crystal; symmetry; experimental value; functional; atomic volume [A^3/atom]
orthorhombic La₃Ni₆Zn₅; Immm, #71; -; r2SCAN; 16.9
orthorhombic TiRh₆In₅; Cmmm, #65; -; r2SCAN; 16.1
tetragonal LaMgSn₆; P4/mmm, #123; -; r2SCAN; 26.5
orthorhombic YCuGa₂; Cmcm, #63; -; r2SCAN; 18.3
orthorhombic Fr₂CoCrS₄; Fddd, #70; -; r2SCAN+rVV10; 29.5
monoclinic Ti₃Pd₄Zn₂; C2/m, #12; -; r2SCAN; 15.1
tetragonal Mg₄FeRh₅; P4/mmm, #123; -; r2SCAN; 14.4
CsNa2Au3Sb2; R-3m; -; r2SCAN+rVV10; 27.8
orthorhombic CaY₅Au₆; Cmmm, #65; -; r2SCAN; 23.1
K2MoOCl5; I4mm; K2MoOCl5 (Pnma): volume = 25.21 Å³/atom (diffraction); r2SCAN+U+rVV10; 24.7
tetragonal Sc₂FeCo₅B₂; P4/mbm, #127; -; r2SCAN; 11.1
triclinic C₄₀H₂₀F₈N₄O₈; P-1, #2; -; r2SCAN+rVV10; 9.9